Formula  Symmetry  System  observed  Method  Volume per atom [Å3/atom]
Cd$_{3}$S$_{2}$Se  Cm, no. 8  -1.5% biaxial strain in the (100) plane  -  MACE-MPA-0 (machine-learned potential)  27.2
cristobalite-type GeO$_{2}$  P4$_{1}$2$_{1}$2, no. 92  -2.4% biaxial strain in the (001) plane  unstrained GeO2 (P42/mnm): volume = 9.21 Å³/atom (diffraction)  LDA  12.5